DFT results

compound & space group & case & measured & method & calculated E_g [eV] \\
\hline
diaspore (HAlO₂) & Pnma & - & - & WC & 5.9 \\
monoclinic Mo₂S₃Se & C2/m & free-standing 2D crystal, 2 layers & Mo2S3Se (alloy, P63/mmc): optical gap 1.79 eV (1 layer, photoluminescence) & PBE0@PBE & 2.4 \\
monoclinic hafnium titanate & P2/c & - & HfTiO4 (orthorhombic, Pbcn): optical gap 3.42 eV (film, annealed, indirect allowed transition, XPS Hf:Ti 0.38:0.62, optical absorption) & HSE06 hybrid DFT & 4.5 \\
monoclinic KLiIBr & Cm & - & - & rev-vdW-DF2 & 3.6 \\
BC8 silicon & - & - & band gap 0.03 eV (far-infrared transmission) & TPSS & 0.0 \\
orthorhombic Nb₄SiGe₂Sn₃ & Imm2 & - & - & DFT (PBEsol) & 0.0 \\
rhombohedral SrCaSTe(11-20) surface & R3m & 11.0 Å film & - & DFT (PBE) & 1.7 \\
TiZrO4 & I-4m2 & - & TiZrO4 (alloy, Pbcn): band gap 3.65 eV (diffuse reflectance at room temperature) & PBE0 & 4.5 \\
Pt2CdSn & P-6m2 & (11-20) surface, 6.2 Å film & - & DFT-LDA & 0.0 \\
In4NP2As & R3m & (11-20) surface, 6.1 Å film & - & DFT (PBE) & 0.5 \\
trigonal In₂SeS & P3m1 & free-standing 2D crystal, 3 layers & - & PBE+D3 & 1.0 \\
Mo2WSeS5 & - & sheet & - & HSE06 hybrid DFT & 2.2 \\
tetragonal hafnia(1 0 0) surface & P4₂/nmc & 10.7 Å film & bulk HfO2 (monoclinic, P21/c): band gap 5.7 eV & DFT (PBEsol) & 3.8 \\
Ga2AlPAs2 & Imm2 & - & - & DFT (PBE) & 1.4 \\
InAlPSb & R3m & (11-20) surface, 4.2 Å film & - & RPBE & 1.8 \\
wurtzite aluminum antimonide(11-20) surface & P6₃mc & 4.4 Å film & bulk AlSb (F-43m): band gap 1.6 eV (300 K) & HSE06@PBE & 2.1 \\
rhombohedral In₂PSb(11-20) surface & R3m & 4.4 Å film & - & DFT (PBEsol) & 1.5 \\
zinc-blende silicon carbide(1 1 0) surface & - & 10.9 Å film, hydrogen-capped & bulk SiC (β (cubic, 3C), F-43m): band gap 2.3 eV & HSE06@PBE & 2.8 \\
tetragonal Th₂Ag(1 0 1) surface & I4/mcm & 11.3 Å film & bulk Th2Ag (I4/mcm): band gap 0 eV (a metal, no gap) & r2SCAN+SOC & 0.0 \\
perovskite cesium cadmium fluoride & - & - & - & HSE06@PBE & 5.3 \\
rhombohedral GaAlO₃(10-11) surface & R-3 & 12.1 Å film & GaAlO3 (alloy, R-3c): band gap 6.45 eV (film, XPS energy-loss onset) & HSE06@PBE & 4.5 \\
orthorhombic zinc germanium nitride(1 0 0) surface & - & 8.2 Å film & bulk ZnGeN2 (orthorhombic, Pna21): band gap 3.3 eV (direct) & rSCAN & 1.5 \\
orthorhombic TiTaAl₄(0 1 0) surface & Amm2 & 3.9 Å film & - & r2SCAN meta-GGA & 0.0 \\
rhombohedral boron subphosphide & R-3m & - & band gap 3.3 eV (300 K, indirect) & HSE06@PBE & 3.2 \\
ZnO & - & (110) film, about 10 Å thick, with Mg for the outermost Zn & - & DFT (PBE) & 1.4 \\
rhombohedral In₂PAs(11-20) surface & R3m & 8.6 Å film & - & HSE06 hybrid DFT & 1.6 \\
β-gallium(III) oxide(1 0 0) surface & C2/m & 11.9 Å film & bulk Ga2O3 (β, C2/m): optical gap 4.7 eV (single crystal, (100) face, UV transmission) & PBE0@PBE & 4.7 \\
orthorhombic V₂WMoS₈ & Pmm2 & - & - & vdW-DF-cx & 0.0 \\
rhombohedral Al₄P₃As & R3m & - & - & DFT (PBEsol) & 1.2 \\
trigonal potassium hexafluoroplatinate(IV) & P-3m1 & - & - & HSE06@PBE & 4.7 \\
silver subfluoride (Ag₂F) & - & (11-20)-oriented surface, 4.6 Å film & bulk Ag2F (P-3m1): band gap 0 eV (a metal, no gap) & r2SCAN+SOC & 0.0 \\
rhombohedral VNiF(11-20) surface & R3m & 6.6 Å film & - & DFT-LDA & 0.0 \\